Calculated properties

PBEsol run on tetragonal Sr₂Ir₂GaSn (P4mm) finished: electronic density of states near the Fermi level (within about 0.2 eV) = 0.547 states/eV per atom, isotropic shear modulus μ (Hill approximation) = 34.42 GPa, Hill-averaged Young's modulus = 84.98 GPa, single-crystal elastic constant C11 = 134.3 GPa, single-crystal elastic constant C12 = 37.38 GPa, single-crystal elastic constant C13 = 28.92 GPa
PBEsol run on rhombohedral SrTiO₃ (R3c) finished: V/N = 11.8 A^3/atom [expt.: SrTiO3 (Pm-3m): volume 11.85 Å³/atom (diffraction)]
PBEsol run on rhombohedral YScSe₂ (R3̄m) finished: electronic density of states near the Fermi level (within about 0.2 eV) = 0.554 states/eV per atom, Fermi-surface average of vF = 6.264 10⁵ m/s, isotropic shear modulus μ (Hill approximation) = 38.76 GPa, Hill-averaged Young's modulus = 101.5 GPa, single-crystal elastic constant C11 = 139.3 GPa, single-crystal elastic constant C12 = 48.73 GPa
r2SCAN run on tetragonal Ga₂AlAsSb₂ (I4̄m2), -2% uniaxial strain along [110] finished: lowest optical phonon frequency at Γ (imaginary shown as negative) = 25.66 1/cm
SOGGA11 run on cubic NbMoNiAl (F4̄3m) finished: formation energy = -0.17 eV atom⁻¹
PBEsol run on tetragonal SrSiN₂ (I4̄2d) finished: calculated bandgap energy = 3.36 eV [expt.: SrSiN2 (P21/c): optical gap 4.2 eV (roughly, at an unstated temperature)]
r2SCAN run on chalcopyrite LiInTe₂ (I4̄2d) finished: maximum zone-centre vibrational frequency of the computational cell = 315.7 1/cm
MACE-MPA-0 (machine-learned potential) run on hexagonal ZnRuAs (P6̄2m) finished: V/N = 15.2 A^3/atom